Computed values

Q: What does GGA-PBE give for an Y2Si3N4O3 melilite(100) slab (3.8-Å-thick slab)?
A: The ionization energy is 4.97 eV.

Q: What does HSE06@PBE give for the (11-20) surface of CsICl2 (R-3m) (12.0 Å film)?
A: The E_vac − E_CBM is 3.22 eV.

Q: What does GGA-PBEsol give for a Sn2PbSSe2(10-10) slab (P-3m1) (3.6-Å-thick slab)?
A: The average nearest-neighbor distance is 2.650 angstrom, the slab thickness d between the centres of the outermost atoms is 3.134 angstrom and the closest atom–atom distance is 2.560 angstrom.

Q: What does HSE06@PBE give for a cubic strontium chloride(111) slab (16.0-Å-thick slab)?
A: The computed electronic band gap is 6.61 eV.
As measured, bulk SrCl2 (Fm-3m) has a band gap of 7.5 eV (Cl K and L2).

Q: What does GGA-PBEsol give for the (001) surface of CoP (Pnma) (5.5 Å film)?
A: The average nearest-neighbor distance is 2.179 angstrom, the slab thickness d between the centres of the outermost atoms is 4.519 angstrom and the closest atom–atom distance is 2.163 angstrom.

Task: estimate the GGA-PBEsol result for the (10-10) surface of WMoC2 (P-3m1) (5.1 Å film).
Answer: density of states within about 0.2 eV of the Fermi energy 0.677 states/eV per atom

Task: estimate the GGA-PBE result for Hf2P2S (P-3m1).
Answer: atomic volume 19.2 Å3/atom

Q: What does GGA-PBE give for Cu3InO2 (R-3m)?
A: The density of states within about 0.4 eV of the Fermi energy is 0.078 states/eV per atom.

Q: What does GGA-PBE give for a sphalerite zinc selenide(110) slab (15.9-Å-thick slab)?
A: The E_vac − E_CBM is 3.95 eV.
In the lab, it shows an electron affinity of 4.12 eV ((110) face, photoemission ionisation energy minus band gap).

Q: What does r²SCAN give for a MgLi2(100) slab (Cmcm) (7.3-Å-thick slab) (remark: doubtful)?
A: The density of states within about 0.4 eV of the Fermi energy is 0.542 states/eV per atom.

Task: estimate the PET-OMat-S (machine-learned potential) result for the neutral Au vacancy (site 1 of 2) in AgAu2Pt3 (Amm2) (36-atom supercell, referenced to the pure elements).
Answer: E_f 0.58 eV

Task: estimate the SevenNet-l3i5 (machine-learned potential) result for neutral interstitial H in GaAl3N4 (Pm-3m) (32-atom supercell, referenced to the pure elements).
Answer: E_f 2.22 eV